According to r²SCAN, the (1 0 0) surface of double perovskite MgBa2TeO6 (top layer MgTeO4, then O, from the bulk band edges) has an ionization energy of 6.4 eV.

According to HSE, the (010) surface of MgNb3O8 in Cm (ending in MgNb3O8 over MgNb3O8, from the bulk band edges) has an ionization energy of 4.3 eV.

At the HSE level, the (100) surface of CsTbP4O12 in P21 (ending in O over O and P, from the bulk band edges) (remark: 4f levels left out) shows an ionization energy of 9.4 eV.

At the r2SCAN+rVV10 level, the (0 1 0) surface of Ge3F8 in P21/c (top layer 2 F, then GeF, from the bulk band edges) shows an ionization energy of 8.5 eV.

According to HSE, the (0 1 0) surface of Al2Se3 (aluminum selenide) in Cc (top layer Al, then AlSe3, from the bulk band edges) has an ionization energy of 6.3 eV.

In experiments on Cs2SnI6 (Fm-3m), the ionisation energy is 5.94 eV (powder, 300 K, UPS). According to r2SCAN+rVV10, the (331) surface of Cs2SnI6 in Fm-3m (ending in CsI3 over Sn, from the bulk band edges) has an ionization energy of 5.7 eV.

At the r2SCAN+rVV10 level, the (1 0 1) surface of BaSe3 (barium selenide) in P-421m (top layer Se, then Ba, Se and Se, from the bulk band edges) shows an ionization energy of 4.9 eV.

According to HSE, the (0 0 1) surface of BiInTe (bismuth indium telluride) in Pnma (top layer Te, then Bi, In and Te, from the bulk band edges) has an ionization energy of 5.1 eV.

At the r2SCAN+U level, the (0001) surface of MgNiO3 (magnesium nickel oxide) in R-3 (top layer Mg, then 3 O, from the bulk band edges) shows an ionization energy of 8.4 eV.

According to r²SCAN, the (1 0 1) surface of paraelectric Ta2Bi2SrO9 in I4/mmm (top layer a half-occupied layer of O, then Sr, from the bulk band edges) has an ionization energy of 4.9 eV.

At the HSE level, the (1 1 0) surface of cubic Gd2O3 (top layer GdO2, then O, from the bulk band edges) shows an ionization energy of 5.7 eV.

At the HSE level, the (10-11) surface of BaGe7P12 in R-3 (top layer Ge, then P, from the bulk band edges) shows an ionization energy of 5.5 eV.